Computed values

Crystal & Space group & Case & observed & Theory & Remark & Result \\
\hline
rhombohedral ordered W0.8Mo0.2S2 & R3m & phosphorus atom occupying a sulfur lattice site (site 5 of 10), 1 of 30 replaced & - & r2SCAN+D3(BJ)-ATM & - & ΔE_sub 1.90 eV \\
Ag4Cu & C2/c & - & - & DFT-HSE06 & - & calculated band gap 0.00 eV \\
triclinic RuAgO4(010) slab & P-1 & 9.6 Å thick & - & HSE12s & doubtful: it includes the strain energy of another functional's geometry & surface energy per unit area 0.18 J m⁻² \\
orthorhombic ZnV2O6 (zinc metavanadate) & Amm2 & - & ZnV2O6 (C2): volume = 11.07 Å³/atom (diffraction) & MACE-MPA-0 (machine-learned potential) & - & volume per atom 15.8 Å³ per atom \\
tetragonal Ti3FeCoIr & I4/mmm & - & - & DFT-r2SCAN & - & net spin moment 0.28 μ_B/atom \\
orthorhombic W5Ag3(100) slab & Immm & 6.7 Å thick & - & DFT-PBEsol & doubtful: the cells may differ in a second way, such as a distortion that only some of them made, so their differences needn't come from the stated change & work function φ 4.50 eV \\
tetragonal HgP2(001) slab & P43212 & 14.7 Å thick & - & HISS & - & calculated band gap 2.22 eV \\
Ni3Cu & P4/mmm & (110) surface, 5.2 Å film & - & DFT-r2SCAN & - & net spin moment 0.55 μ_B/atom \\
Nb3Ge2 & P4/mbm & neutral Nb vacancy (4-fold site), 30-atom cell, Ge-rich & - & DFT-PBEsol & - & energy of formation 1.20 eV \\
tetragonal BaCoNiP2(100) slab & I-4m2 & 3.8 Å thick & - & DFT-HSE06 & doubtful: it includes the strain energy of another functional's geometry & surface energy per unit area 0.83 J m⁻² \\
cubic Ta3Mn & Pm-3n & tungsten atom occupying a tantalum lattice site, 1 of 24 replaced & - & r2SCAN+rVV10 & - & ΔE_sub -0.04 eV \\
LaPdGe2Si & I4mm & (100) surface, 8.9 Å film & - & DFT-HSE06 & doubtful: it includes the strain energy of another functional's geometry & surface energy per unit area 0.87 J m⁻² \\